Calculations on Rb2O6IBr in R3m (+1.5% biaxial strain in the (10-10) plane) with HSE06@PBE yield a calculated minimum direct energy gap of 4.689 eV.

With DFT-PBEsol, we obtain for HfZrTiN3 in Imm2 a unit-cell edge length a of 3.135 Å, a cell parameter along the b axis of 4.442 Å, a c-axis length of 9.396 Å, a mass per unit volume of 9.126 g/cc, an average nearest-neighbour interatomic distance of 2.188 Å and a shortest N–X distance (X in the first shell) of 2.177 Å.

Calculations on InOF in Fddd (+0.75% biaxial strain in the (010) plane) with PET-OMat-S (machine-learned potential) yield a V/N of 13.3 Å^3/atom. As measured, unstrained InOF (Fddd) has a volume of 12.48 Å³/atom (diffraction).

With SevenNet-0 (machine-learned potential), we obtain for SnGe2Si3N8 in Pm a Debye temperature Θ_D from the average sound velocity of 569.9 K.

With HSE06@PBE, we obtain for ordered Si0.5Ge0.5O2 in P21 a calculated minimum direct energy gap of 6.228 eV.

With rev-vdW-DF2, we obtain for Na6Cl5Br in Cmmm (-1.5% biaxial strain parallel to (010)) a direction-averaged hole mass m_h (harmonic mean) of 1.291 m_e.

With PET-OMAD-S+D3(BJ) (machine-learned potential), we obtain for MoSTe in R3m (at 4 gigapascals) a V/N of 18.2 Å^3/atom.

With DFT-r2SCAN, we obtain for Na4FeO3 in Cc (ε = +2% along [001], all other strain components zero) a net magnetization of 0.50 Bohr magnetons per atom.